Relaxed structures from a DFT study of Ga on Zn's site in ZnS (F-43m)

They can include metastable forms and reference structures, such as a clean host or a free molecule. Learned potentials proposed many of the starting structures, and made any amorphous part.

A periodic cell (GaS27Zn26, charge +1), relaxed in r2SCAN with forces of up to 0.17 eV/Å left:
54
Lattice="-8.0852 0 8.0852 0 8.0852 8.0852 -8.0852 8.0852 0" pbc="T T T"
Zn -2.719 2.724 0.033
Zn -5.377 5.382 0.034
Zn -2.711 0.04 2.713
Zn -5.388 2.697 2.696
Zn -0.033 2.722 2.717
Zn -8.048 5.379 2.71
Zn -2.697 5.39 2.697
Zn -5.376 8.06 2.711
S -4.041 4.035 4.043
S -6.735 6.735 4.05
S -9.426 9.427 4.05
Zn -5.371 0.042 5.37
Zn -8.054 2.72 5.37
Zn -2.697 2.699 5.389
Zn -10.777 5.399 5.394
Zn -5.387 5.389 5.389
Zn -0.034 5.381 5.376
Zn -8.083 8.088 5.401
Zn -2.714 8.059 5.373
Zn -5.396 10.779 5.394
S -6.742 4.045 6.742
S -9.432 6.733 6.736
S -4.047 6.737 6.74
S -12.12 9.426 6.744
S -6.736 9.429 6.738
S -9.428 12.117 6.74
Ga -8.083 0.007 8.085
Zn -5.368 2.723 8.051
Zn -8.086 5.407 8.085
Zn -2.708 5.38 8.052
Zn -10.768 8.086 8.086
Zn -5.402 8.088 8.084
Zn -8.085 10.772 8.086
S -9.429 4.043 9.431
S -12.122 6.737 9.435
S -6.736 6.732 9.434
S -14.846 9.407 9.409
S -9.433 9.429 9.435
S -4.046 9.425 9.428
S -12.123 12.128 9.434
S -6.737 12.117 9.432
S -9.402 14.846 9.407
Zn -5.394 5.4 10.777
Zn -8.086 8.087 10.768
Zn -10.775 10.781 10.775
S -9.432 6.737 12.123
S -12.127 9.43 12.126
S -6.743 9.427 12.123
S -14.821 12.128 12.133
S -9.43 12.128 12.125
S -12.126 14.821 12.129
S -9.409 9.406 14.849
S -12.133 12.129 14.823
S -14.849 14.848 14.85

A periodic cell (GaS27Zn26, charge -1), relaxed in r2SCAN:
54
Lattice="-8.0852 0 8.0852 0 8.0852 8.0852 -8.0852 8.0852 0" pbc="T T T"
Ga -7.318 7.292 0.755
S -4.059 4.063 4.004
S -9.46 9.457 4.016
S -6.765 6.752 4.054
Zn -2.714 2.73 5.361
Zn -5.403 5.42 5.366
Zn -8.113 8.114 5.367
S -6.751 4.066 6.698
S -9.448 6.747 6.707
S -4.056 6.754 6.71
S -6.757 9.444 6.712
S -12.143 9.452 6.698
S -9.445 12.15 6.705
Zn -5.398 2.749 8.04
Zn -10.787 8.116 8.044
Zn -8.102 5.399 8.061
Zn -2.742 5.398 8.056
Zn -5.399 8.103 8.063
Zn -8.106 10.799 8.055
S -9.463 4.061 9.409
S -6.745 6.737 9.408
S -12.106 6.759 9.391
S -9.444 9.443 9.404
S -4.062 9.463 9.399
S -12.136 12.121 9.414
S -6.755 12.113 9.4
S -14.761 9.602 9.477
S -9.628 14.754 9.518
Zn -10.789 5.429 10.749
Zn -5.414 10.798 10.747
Zn -8.115 2.744 10.759
Zn -5.396 5.391 10.761
Zn -13.478 8.125 10.769
Zn -8.095 8.098 10.758
Zn -2.763 8.127 10.771
Zn -10.79 10.793 10.776
Zn -8.129 13.471 10.781
S -9.444 6.753 12.104
S -12.092 9.418 12.143
S -6.758 9.455 12.092
S -14.825 12.114 12.107
S -12.136 14.822 12.101
S -9.425 12.083 12.152
Zn -8.093 5.397 13.414
Zn -5.385 8.121 13.391
Zn -13.463 10.784 13.45
Zn -10.791 13.47 13.443
Zn -10.697 8.156 13.541
Zn -8.14 10.706 13.543
S -14.719 14.752 14.618
S -12.085 12.084 14.81
S -9.309 9.315 14.923
Zn -10.691 10.705 16.091
Zn -13.453 13.469 16.114

A periodic cell (GaS27Zn26, atomic moments summing to 0.7 μB), relaxed in r2SCAN:
54
Lattice="-8.0852 0 8.0852 0 8.0852 8.0852 -8.0852 8.0852 0" pbc="T T T"
Zn -2.698 2.708 0.009
Zn -2.743 0.018 2.74
Zn -5.398 2.717 2.686
S -4.042 4.049 4.04
S -6.74 6.734 4.033
S -9.439 9.442 4.045
Zn -5.345 0.018 5.343
Zn -8.075 2.706 5.389
Zn -2.692 2.716 5.396
Zn -10.772 5.394 5.399
Zn -5.39 5.404 5.386
Zn -8.085 8.094 5.38
Zn -5.394 10.771 5.394
S -6.735 4.049 6.734
S -9.424 6.745 6.74
S -4.037 6.736 6.739
S -12.125 9.439 6.734
S -6.747 9.425 6.747
S -9.428 12.147 6.741
Zn -5.379 2.721 8.075
Zn -13.451 5.382 8.068
Zn -8.087 5.396 8.085
Zn -2.724 5.377 8.096
Zn -10.787 8.09 8.083
Zn -5.385 8.092 8.086
Zn -8.087 10.795 8.087
Ga -8.068 16.089 8.102
S -9.435 4.045 9.438
S -12.139 6.74 9.434
S -6.742 6.743 9.428
S -9.426 9.422 9.426
S -4.046 9.44 9.438
S -12.134 12.112 9.446
S -6.741 12.15 9.427
S -14.787 9.494 9.464
S -9.551 14.761 9.537
Zn -8.092 2.718 10.791
Zn -10.783 5.405 10.778
Zn -5.399 5.396 10.773
Zn -13.476 8.098 10.785
Zn -8.084 8.091 10.785
Zn -10.772 10.777 10.777
Zn -8.103 13.467 10.8
S -9.433 6.737 12.133
S -12.12 9.427 12.13
S -6.731 9.44 12.124
S -14.81 12.112 12.124
S -9.436 12.109 12.142
S -12.126 14.792 12.13
Zn -8.074 5.38 13.448
Zn -10.78 8.092 13.476
S -14.715 14.761 14.708
S -9.448 9.464 14.809
S -12.117 12.106 14.815

A periodic cell (GaS27Zn26, charge -1), relaxed in r2SCAN:
54
Lattice="-8.0852 0 8.0852 0 8.0852 8.0852 -8.0852 8.0852 0" pbc="T T T"
Zn -2.713 5.399 2.705
Zn -5.407 8.069 2.727
Zn -8.127 10.784 2.743
S -4.053 4.036 4.053
S -6.759 6.715 4.053
S -9.458 9.415 4.062
Zn -5.401 5.404 5.396
Zn -8.09 8.087 5.391
Zn -2.729 8.067 5.406
Zn -10.778 10.781 5.399
Zn -8.116 13.433 5.395
S -9.443 6.722 6.742
S -12.086 9.42 6.739
S -6.738 9.429 6.74
S -6.745 4.086 6.75
S -4.056 6.713 6.757
S -9.459 12.116 6.759
Ga -7.253 0.814 7.258
Zn -8.099 5.396 8.098
Zn -10.777 8.082 8.091
Zn -5.392 8.085 8.089
Zn -13.487 10.776 8.105
Zn -8.089 10.789 8.086
Zn -2.743 10.782 8.126
Zn -5.4 13.436 8.109
Zn -10.731 13.541 8.16
S -12.145 6.729 9.436
S -6.741 6.721 9.444
S -9.439 9.428 9.441
S -12.119 12.129 9.427
S -9.368 14.894 9.368
S -9.453 4.042 9.454
S -4.064 9.415 9.459
S -6.761 12.118 9.458
S -14.812 9.473 9.588
Zn -8.165 13.538 10.73
Zn -10.725 16.115 10.722
Zn -8.094 8.079 10.777
Zn -10.786 10.793 10.79
Zn -5.402 10.783 10.776
Zn -13.47 13.464 10.787
S -9.442 6.725 12.141
S -12.125 9.421 12.128
S -6.739 9.418 12.084
S -14.834 12.117 12.13
S -9.42 12.123 12.127
S -12.105 14.814 12.107
Zn -13.472 10.787 13.471
Zn -8.102 10.766 13.496
Zn -10.786 13.462 13.468
Zn -13.462 16.15 13.457
S -9.585 9.46 14.821
S -12.127 12.117 14.834
S -14.768 14.66 14.761

A periodic cell (GaS64Zn63, charge +1), relaxed in r2SCAN:
128
Lattice="-10.7802 0 10.7802 0 10.7802 10.7802 -10.7802 10.7802 0" pbc="T T T"
Zn -2.725 2.731 0.037
Zn -5.393 5.393 0.006
Zn -8.063 8.068 0.033
Zn -2.721 0.042 2.721
Zn -5.4 2.702 2.702
Zn -0.038 2.73 2.722
Zn -8.08 5.385 2.7
Zn -2.703 5.402 2.703
Zn -10.745 8.067 2.718
Zn -5.385 8.081 2.701
Zn -8.065 10.755 2.716
S -4.042 4.04 4.042
S -6.738 6.737 4.042
S -9.434 9.438 4.048
S -12.123 12.127 4.05
Zn -5.39 0.008 5.39
Zn -8.08 2.703 5.381
Zn -2.701 2.702 5.399
Zn -10.774 5.392 5.388
Zn -5.39 5.391 5.39
Zn -0.007 5.392 5.392
Zn -13.473 8.089 5.395
Zn -8.079 8.081 5.396
Zn -2.701 8.081 5.384
Zn -10.78 10.782 5.412
Zn -5.391 10.774 5.39
Zn -8.087 13.474 5.397
S -6.738 4.04 6.739
S -9.433 6.739 6.738
S -4.042 6.737 6.739
S -12.129 9.431 6.74
S -6.739 9.432 6.74
S -14.82 12.126 6.74
S -9.43 12.128 6.742
S -12.127 14.82 6.742
Zn -8.059 0.043 8.057
Zn -10.746 2.729 8.059
Zn -5.381 2.703 8.079
Zn -13.475 5.4 8.086
Zn -8.078 5.402 8.077
Zn -2.7 5.385 8.081
Zn -16.165 8.089 8.088
Zn -10.778 8.09 8.088
Zn -5.397 8.081 8.08
Zn -0.035 8.068 8.061
Zn -13.472 10.783 8.089
Zn -8.089 10.778 8.089
Zn -2.719 10.754 8.063
Zn -10.782 13.473 8.089
Zn -5.398 13.475 8.086
Zn -8.088 16.167 8.088
S -9.437 4.054 9.435
S -12.13 6.741 9.43
S -6.738 6.739 9.434
S -14.821 9.431 9.432
S -9.433 9.431 9.434
S -4.048 9.438 9.435
S -17.511 12.127 9.438
S -12.127 12.126 9.434
S -6.741 12.129 9.431
S -14.819 14.82 9.434
S -9.431 14.82 9.432
S -12.124 17.514 9.436
Zn -8.059 2.73 10.742
Zn -2.718 8.067 10.746
Ga -10.781 0.006 10.78
Zn -10.781 5.418 10.78
Zn -5.388 5.392 10.774
Zn -13.473 8.09 10.783
Zn -8.088 8.09 10.778
Zn -16.15 10.782 10.781
Zn -10.78 10.781 10.78
Zn -5.412 10.782 10.78
Zn -13.471 13.473 10.779
Zn -8.089 13.473 10.782
Zn -10.78 16.153 10.78
S -12.126 4.054 12.125
S -14.823 6.739 12.127
S -9.43 6.741 12.13
S -17.513 9.438 12.127
S -12.127 9.431 12.128
S -6.74 9.43 12.129
S -20.232 12.117 12.109
S -14.819 12.128 12.13
S -9.433 12.126 12.128
S -4.05 12.127 12.124
S -17.521 14.819 12.13
S -12.129 14.82 12.129
S -6.741 14.82 12.127
S -14.816 17.523 12.128
S -9.436 17.514 12.125
S -12.11 20.234 12.11
Zn -8.086 5.399 13.474
Zn -10.783 8.09 13.473
Zn -5.396 8.089 13.473
Zn -13.472 10.778 13.472
Zn -8.089 10.783 13.472
Zn -16.164 13.475 13.474
Zn -10.778 13.473 13.471
Zn -13.473 16.167 13.473
S -12.127 6.739 14.823
S -14.821 9.432 14.821
S -9.432 9.431 14.821
S -17.522 12.128 14.819
S -12.13 12.129 14.819
S -6.74 12.126 14.821
S -20.21 14.82 14.82
S -14.822 14.823 14.822
S -9.433 14.82 14.819
S -17.517 17.519 14.824
S -12.127 17.523 14.817
S -14.817 20.212 14.818
Zn -10.782 10.782 16.148
Zn -8.088 8.089 16.165
Zn -13.474 13.475 16.163
Zn -16.171 16.172 16.17
S -12.127 9.439 17.513
S -14.819 12.129 17.522
S -9.439 12.127 17.511
S -17.519 14.823 17.518
S -12.13 14.82 17.521
S -20.213 17.523 17.524
S -14.824 17.519 17.517
S -17.523 20.212 17.523
S -12.111 12.116 20.232
S -14.821 14.82 20.21
S -17.524 17.524 20.213
S -20.231 20.236 20.231

A periodic cell (GaS64Zn63, charge -1), relaxed in r2SCAN:
128
Lattice="-10.7802 0 10.7802 0 10.7802 10.7802 -10.7802 10.7802 0" pbc="T T T"
Ga -10.002 9.986 0.777
S -4.044 4.044 4.042
S -6.735 6.736 4.043
S -12.136 12.135 4.046
S -9.433 9.428 4.088
Zn -8.089 2.697 5.391
Zn -2.696 2.698 5.391
Zn -5.388 5.394 5.39
Zn -8.084 8.086 5.401
Zn -16.167 10.774 5.393
Zn -10.786 10.786 5.393
S -6.735 4.044 6.735
S -9.435 6.732 6.739
S -4.042 6.738 6.738
S -12.132 9.432 6.742
S -6.732 9.432 6.74
S -14.825 12.129 6.736
S -9.433 12.13 6.743
S -12.129 14.825 6.737
Zn -5.389 2.697 8.086
Zn -8.09 5.391 8.084
Zn -2.692 5.395 8.088
Zn -10.782 8.084 8.084
Zn -5.39 8.09 8.087
Zn -13.479 10.781 8.082
Zn -8.082 10.781 8.084
Zn -10.781 13.479 8.083
S -9.436 4.057 9.414
S -12.13 6.736 9.431
S -6.734 6.73 9.435
S -14.818 9.431 9.428
S -9.431 9.429 9.435
S -4.056 9.433 9.417
S -17.513 12.133 9.426
S -12.128 12.126 9.433
S -6.738 12.127 9.432
S -14.823 14.825 9.431
S -9.432 14.815 9.43
S -12.13 17.516 9.431
Zn -8.068 2.752 10.76
Zn -10.781 5.38 10.78
Zn -13.477 8.083 10.779
Zn -8.081 8.081 10.783
Zn -2.75 8.067 10.767
Zn -16.166 10.785 10.776
Zn -10.78 10.78 10.781
Zn -5.378 10.781 10.78
Zn -13.479 13.478 10.78
Zn -8.081 13.477 10.78
Zn -16.169 16.168 10.788
Zn -10.783 16.166 10.779
S -12.147 4.054 12.125
S -14.821 6.731 12.127
S -9.431 6.732 12.129
S -17.476 9.43 12.127
S -12.126 9.429 12.13
S -6.734 9.43 12.129
S -14.817 12.129 12.128
S -9.43 12.124 12.13
S -4.057 12.147 12.125
S -17.493 14.837 12.137
S -12.131 14.814 12.129
S -6.732 14.82 12.128
S -14.842 17.488 12.139
S -9.429 17.471 12.13
S -20.132 12.313 12.208
S -12.327 20.126 12.225
Zn -10.799 2.751 13.492
Zn -13.474 5.391 13.47
Zn -16.16 8.087 13.474
Zn -10.777 8.081 13.479
Zn -18.862 10.794 13.481
Zn -13.476 10.78 13.479
Zn -8.08 10.779 13.48
Zn -2.759 10.803 13.499
Zn -16.169 13.474 13.483
Zn -10.779 13.477 13.479
Zn -5.391 13.476 13.472
Zn -18.862 16.164 13.478
Zn -13.475 16.167 13.484
Zn -8.085 16.161 13.475
Zn -16.167 18.862 13.479
Zn -10.795 18.856 13.485
S -12.125 6.731 14.828
S -14.821 9.431 14.829
S -9.43 9.429 14.825
S -17.49 12.121 14.849
S -12.128 12.127 14.823
S -6.733 12.126 14.829
S -20.203 14.837 14.848
S -14.814 14.81 14.834
S -9.432 14.821 14.828
S -17.513 17.508 14.828
S -12.126 17.485 14.854
S -14.843 20.2 14.85
Zn -13.473 8.091 16.171
Zn -16.143 10.791 16.197
Zn -10.779 10.78 16.181
Zn -18.858 13.473 16.171
Zn -13.473 13.472 16.194
Zn -10.79 16.142 16.199
Zn -21.553 16.168 16.172
Zn -16.166 16.163 16.174
Zn -18.861 18.862 16.174
Zn -13.476 18.856 16.173
S -12.142 9.434 17.506
S -14.795 12.111 17.545
S -9.435 12.146 17.503
S -17.505 14.809 17.525
S -12.115 14.793 17.544
S -20.2 17.487 17.499
S -14.815 17.5 17.525
S -17.49 20.201 17.497
Zn -10.793 8.065 18.81
Zn -8.06 10.802 18.802
Zn -13.396 10.824 18.944
Zn -10.826 13.398 18.944
Zn -16.145 13.471 18.868
Zn -13.472 16.145 18.868
Zn -18.855 16.165 18.864
Zn -16.167 18.856 18.863
S -20.115 20.125 20.013
S -14.796 14.793 20.225
S -17.485 17.483 20.213
S -12.029 12.027 20.31
Zn -13.396 13.397 21.513
Zn -18.854 18.854 21.543
Zn -16.14 16.141 21.551

A periodic cell (GaS64Zn63, atomic moments summing to 0.7 μB), relaxed in r2SCAN:
128
Lattice="-10.7802 0 10.7802 0 10.7802 10.7802 -10.7802 10.7802 0" pbc="T T T"
Zn -2.712 2.712 0.005
Zn -5.386 5.386 -0.001
Zn -2.745 0.007 2.743
Zn -5.397 2.703 2.695
Zn -0.004 2.723 2.717
Zn -8.088 5.394 2.692
Zn -2.698 5.396 2.696
S -4.045 4.045 4.042
S -6.74 6.74 4.039
S -9.433 9.43 4.04
S -12.132 12.132 4.046
Zn -5.39 0.004 5.389
Zn -8.084 2.703 5.383
Zn -2.698 2.702 5.394
Zn -10.78 5.386 5.393
Zn -5.392 5.396 5.388
Zn -0.001 5.388 5.387
Zn -13.478 8.085 5.395
Zn -8.085 8.086 5.392
Zn -2.697 8.085 5.386
Zn -10.781 10.782 5.389
Zn -5.389 10.778 5.391
Zn -8.086 13.474 5.391
S -6.737 4.046 6.735
S -9.434 6.736 6.736
S -4.043 6.739 6.737
S -12.127 9.434 6.737
S -6.739 9.432 6.738
S -14.824 12.131 6.736
S -9.436 12.126 6.739
S -12.128 14.825 6.737
Zn -8.037 0.007 8.035
Zn -10.774 2.712 8.067
Zn -5.386 2.702 8.082
Zn -13.476 5.39 8.084
Zn -8.084 5.395 8.082
Zn -2.696 5.391 8.083
Zn -16.165 8.085 8.081
Zn -10.781 8.086 8.084
Zn -5.394 8.085 8.083
Zn -13.477 10.783 8.082
Zn -8.086 10.782 8.085
Zn -2.708 10.776 8.072
Zn -10.782 13.478 8.084
Zn -5.391 13.475 8.085
Zn -8.083 16.162 8.081
S -9.432 4.047 9.43
S -12.128 6.737 9.431
S -6.737 6.736 9.432
S -14.821 9.433 9.431
S -9.432 9.431 9.432
S -4.045 9.429 9.433
S -17.514 12.131 9.428
S -12.128 12.126 9.432
S -6.74 12.127 9.434
S -14.822 14.825 9.431
S -9.436 14.823 9.435
S -12.13 17.522 9.43
Zn -8.062 2.723 10.775
Zn -10.781 5.396 10.78
Zn -5.393 5.387 10.779
Zn -13.476 8.086 10.779
Zn -8.084 8.085 10.78
Zn -2.735 8.05 10.786
Zn -16.17 10.781 10.777
Zn -10.78 10.781 10.779
Zn -5.393 10.781 10.781
Zn -13.476 13.478 10.778
Zn -8.086 13.478 10.78
Zn -10.781 16.175 10.78
Ga -10.767 21.493 10.792
S -12.13 4.046 12.129
S -14.823 6.736 12.126
S -9.433 6.736 12.127
S -17.519 9.429 12.124
S -12.128 9.431 12.127
S -6.739 9.432 12.127
S -14.822 12.125 12.124
S -9.433 12.126 12.127
S -4.049 12.13 12.132
S -17.507 14.831 12.134
S -12.126 14.822 12.124
S -6.739 14.826 12.126
S -14.844 17.493 12.14
S -9.433 17.526 12.127
S -20.163 12.194 12.176
S -12.24 20.129 12.231
Zn -8.084 5.392 13.476
Zn -16.168 8.086 13.474
Zn -10.78 8.085 13.475
Zn -5.395 8.085 13.477
Zn -18.848 10.781 13.489
Zn -13.475 10.782 13.474
Zn -8.084 10.783 13.476
Zn -16.168 13.475 13.474
Zn -10.78 13.477 13.474
Zn -13.478 16.163 13.477
Zn -10.791 18.834 13.51
S -12.127 6.736 14.823
S -14.822 9.432 14.821
S -9.432 9.432 14.821
S -17.507 12.129 14.832
S -12.126 12.126 14.821
S -6.737 12.131 14.823
S -20.207 14.831 14.833
S -14.824 14.816 14.825
S -9.433 14.825 14.82
S -17.517 17.512 14.823
S -12.14 17.494 14.844
S -14.846 20.2 14.846
Zn -8.082 8.084 16.165
Zn -10.779 10.78 16.167
Zn -13.475 13.475 16.169
Zn -16.17 16.169 16.17
S -12.127 9.429 17.515
S -14.828 12.127 17.511
S -9.428 12.13 17.511
S -17.515 14.815 17.515
S -12.131 14.825 17.512
S -20.2 17.493 17.496
S -14.822 17.511 17.518
S -17.494 20.201 17.494
Zn -10.775 8.05 18.824
S -20.109 20.128 20.1
S -12.162 12.17 20.178
S -14.828 14.825 20.208
S -17.496 17.493 20.199
Zn -18.83 18.833 21.548

A periodic cell (GaS27Zn26, charge +1), relaxed in HSE06:
54
Lattice="-8.0852 0 8.0852 0 8.0852 8.0852 -8.0852 8.0852 0" pbc="T T T"
Zn -2.72 2.723 0.033
Zn -5.37 5.372 0.029
Zn -2.715 0.037 2.716
Zn -5.388 2.701 2.698
Zn -0.033 2.724 2.719
Zn -8.054 5.371 2.717
Zn -2.701 5.39 2.701
Zn -5.365 8.06 2.717
S -4.041 4.035 4.046
S -6.738 6.739 4.048
S -9.427 9.427 4.049
Zn -5.367 0.036 5.368
Zn -8.054 2.723 5.364
Zn -2.695 2.7 5.389
Zn -10.773 5.407 5.397
Zn -5.386 5.391 5.385
Zn -0.03 5.373 5.37
Zn -8.085 8.087 5.403
Zn -2.719 8.059 5.366
Zn -5.402 10.779 5.402
S -6.737 4.044 6.739
S -9.43 6.737 6.744
S -4.046 6.736 6.739
S -12.121 9.429 6.741
S -6.739 9.425 6.742
S -9.429 12.12 6.742
Ga -8.087 0.007 8.086
Zn -5.365 2.723 8.055
Zn -8.084 5.405 8.085
Zn -2.714 5.374 8.056
Zn -10.769 8.089 8.086
Zn -5.401 8.087 8.085
Zn -8.084 10.772 8.084
S -9.432 4.048 9.432
S -12.122 6.736 9.43
S -6.74 6.738 9.431
S -14.838 9.41 9.419
S -9.428 9.427 9.43
S -4.049 9.427 9.431
S -12.125 12.127 9.443
S -6.74 12.119 9.43
S -9.409 14.837 9.415
Zn -5.397 5.405 10.772
Zn -8.086 8.088 10.769
Zn -10.77 10.776 10.769
S -9.43 6.736 12.124
S -12.128 9.445 12.131
S -6.739 9.427 12.123
S -14.813 12.127 12.127
S -9.443 12.126 12.128
S -12.126 14.816 12.127
S -9.416 9.413 14.837
S -12.125 12.127 14.815
S -14.843 14.84 14.846

A periodic cell (GaS27Zn26, charge -1), relaxed in HSE06:
54
Lattice="-8.0852 0 8.0852 0 8.0852 8.0852 -8.0852 8.0852 0" pbc="T T T"
Ga -7.32 7.294 0.749
S -4.061 4.067 4.009
S -6.764 6.758 4.043
S -9.458 9.455 4.017
Zn -2.709 2.732 5.362
Zn -5.41 5.423 5.365
Zn -8.109 8.111 5.369
S -6.756 4.061 6.693
S -9.448 6.744 6.708
S -4.055 6.756 6.701
S -6.748 9.444 6.711
S -12.138 9.455 6.699
S -9.444 12.152 6.712
Zn -5.396 2.752 8.037
Zn -10.788 8.11 8.048
Zn -8.097 5.397 8.06
Zn -2.747 5.401 8.055
Zn -5.394 8.1 8.062
Zn -8.101 10.794 8.056
S -9.462 4.059 9.4
S -6.745 6.741 9.408
S -12.115 6.756 9.393
S -9.445 9.443 9.408
S -4.062 9.466 9.397
S -12.134 12.121 9.416
S -6.755 12.118 9.399
S -14.763 9.604 9.475
S -9.627 14.751 9.522
Zn -10.79 5.423 10.745
Zn -5.412 10.802 10.743
Zn -8.117 2.75 10.76
Zn -5.4 5.389 10.757
Zn -13.474 8.127 10.769
Zn -8.093 8.098 10.761
Zn -2.766 8.127 10.771
Zn -10.793 10.792 10.779
Zn -8.125 13.466 10.784
S -9.454 6.757 12.102
S -12.094 9.417 12.145
S -6.759 9.465 12.093
S -14.824 12.119 12.11
S -12.14 14.817 12.101
S -9.429 12.085 12.153
Zn -8.1 5.4 13.41
Zn -5.382 8.128 13.389
Zn -13.46 10.789 13.449
Zn -10.795 13.467 13.445
Zn -10.696 8.159 13.546
Zn -8.151 10.702 13.547
S -14.715 14.75 14.613
S -12.085 12.083 14.81
S -9.296 9.3 14.944
Zn -10.693 10.701 16.089
Zn -13.453 13.462 16.113

A periodic cell (GaS27Zn26, net moment 1 μB), relaxed in HSE06:
54
Lattice="-8.0852 0 8.0852 0 8.0852 8.0852 -8.0852 8.0852 0" pbc="T T T"
Zn -2.693 2.702 0.015
Zn -2.739 0.024 2.738
Zn -5.395 2.725 2.685
Zn -0.013 2.715 2.7
Zn -8.101 5.386 2.72
S -4.046 4.056 4.044
S -6.743 6.746 4.039
S -9.437 9.443 4.048
Zn -5.35 0.027 5.347
Zn -8.075 2.696 5.393
Zn -2.692 2.721 5.392
Zn -10.774 5.39 5.391
Zn -5.393 5.411 5.388
Zn -8.094 8.094 5.39
Zn -5.389 10.78 5.394
S -6.737 4.047 6.732
S -9.434 6.738 6.742
S -4.041 6.745 6.739
S -12.123 9.445 6.732
S -6.743 9.428 6.739
S -9.433 12.146 6.741
Zn -5.383 2.716 8.073
Zn -8.082 5.402 8.084
Zn -2.728 5.379 8.091
Zn -10.782 8.1 8.08
Zn -5.394 8.093 8.089
Zn -8.084 10.797 8.079
Ga -8.058 16.062 8.113
S -9.433 4.055 9.433
S -12.131 6.74 9.421
S -6.74 6.741 9.439
S -9.424 9.436 9.424
S -4.05 9.437 9.438
S -12.131 12.106 9.443
S -6.747 12.15 9.431
S -14.798 9.482 9.456
S -9.55 14.763 9.535
Zn -10.787 5.407 10.777
Zn -5.393 5.39 10.777
Zn -13.473 8.091 10.778
Zn -8.084 8.099 10.781
Zn -10.779 10.771 10.786
S -9.426 6.734 12.126
S -12.127 9.416 12.139
S -6.729 9.445 12.117
S -14.816 12.11 12.121
S -9.431 12.104 12.141
S -12.128 14.801 12.13
Zn -8.076 5.378 13.449
Zn -10.769 8.087 13.479
S -14.717 14.764 14.711
S -9.431 9.443 14.832
S -12.109 12.108 14.822
Zn -13.453 13.463 16.156

A periodic cell (GaS27Zn26, charge +1), relaxed in DD-RSH-CAM:
54
Lattice="-8.0852 0 8.0852 0 8.0852 8.0852 -8.0852 8.0852 0" pbc="T T T"
Zn -2.719 2.724 0.033
Zn -5.377 5.382 0.034
Zn -2.711 0.04 2.713
Zn -5.388 2.697 2.696
Zn -0.033 2.722 2.717
Zn -8.048 5.379 2.71
Zn -2.697 5.39 2.697
Zn -5.376 8.06 2.711
S -4.041 4.035 4.043
S -6.735 6.735 4.05
S -9.426 9.427 4.05
Zn -5.371 0.042 5.37
Zn -8.054 2.72 5.37
Zn -2.697 2.699 5.389
Zn -10.777 5.399 5.394
Zn -5.387 5.389 5.389
Zn -0.034 5.381 5.376
Zn -8.083 8.088 5.401
Zn -2.714 8.059 5.373
Zn -5.396 10.779 5.394
S -6.742 4.045 6.742
S -9.432 6.733 6.736
S -4.047 6.737 6.74
S -12.12 9.426 6.744
S -6.736 9.429 6.738
S -9.428 12.117 6.74
Ga -8.083 0.007 8.085
Zn -5.368 2.723 8.051
Zn -8.086 5.407 8.085
Zn -2.708 5.38 8.052
Zn -10.768 8.086 8.086
Zn -5.402 8.088 8.084
Zn -8.085 10.772 8.086
S -9.429 4.043 9.431
S -12.122 6.737 9.435
S -6.736 6.732 9.434
S -14.846 9.407 9.409
S -9.433 9.429 9.435
S -4.046 9.425 9.428
S -12.123 12.128 9.434
S -6.737 12.117 9.432
S -9.402 14.846 9.407
Zn -5.394 5.4 10.777
Zn -8.086 8.087 10.768
Zn -10.775 10.781 10.775
S -9.432 6.737 12.123
S -12.127 9.43 12.126
S -6.743 9.427 12.123
S -14.821 12.128 12.133
S -9.43 12.128 12.125
S -12.126 14.821 12.129
S -9.409 9.406 14.849
S -12.133 12.129 14.823
S -14.849 14.848 14.85

A periodic cell (GaS27Zn26, charge -1), relaxed in DD-RSH-CAM:
54
Lattice="-8.0852 0 8.0852 0 8.0852 8.0852 -8.0852 8.0852 0" pbc="T T T"
Ga -7.33 7.304 0.739
S -4.06 4.067 4.008
S -6.768 6.76 4.046
S -9.459 9.458 4.018
Zn -2.709 2.733 5.363
Zn -5.41 5.423 5.361
Zn -8.111 8.111 5.371
S -6.757 4.066 6.69
S -9.448 6.745 6.708
S -4.057 6.757 6.7
S -6.749 9.445 6.71
S -12.136 9.455 6.699
S -9.442 12.153 6.713
Zn -5.398 2.75 8.033
Zn -10.785 8.109 8.047
Zn -8.098 5.396 8.06
Zn -2.746 5.402 8.052
Zn -5.395 8.1 8.062
Zn -8.101 10.79 8.056
S -9.466 4.062 9.4
S -6.745 6.741 9.407
S -12.113 6.76 9.389
S -9.445 9.443 9.409
S -4.064 9.47 9.395
S -12.135 12.122 9.415
S -6.758 12.116 9.396
S -14.775 9.593 9.462
S -9.615 14.765 9.51
Zn -10.793 5.425 10.745
Zn -5.413 10.804 10.743
Zn -8.12 2.748 10.757
Zn -5.401 5.388 10.757
Zn -13.478 8.118 10.766
Zn -8.092 8.096 10.759
Zn -2.766 8.132 10.77
Zn -10.792 10.791 10.78
Zn -8.119 13.467 10.78
S -9.456 6.759 12.101
S -12.091 9.414 12.147
S -6.762 9.469 12.091
S -14.825 12.119 12.11
S -12.14 14.818 12.1
S -9.425 12.082 12.157
Zn -8.102 5.402 13.411
Zn -5.384 8.132 13.389
Zn -13.458 10.787 13.449
Zn -10.795 13.466 13.445
Zn -10.688 8.157 13.554
Zn -8.15 10.693 13.557
S -14.727 14.765 14.624
S -12.081 12.08 14.814
S -9.27 9.273 14.969
Zn -10.683 10.691 16.089
Zn -13.458 13.464 16.119
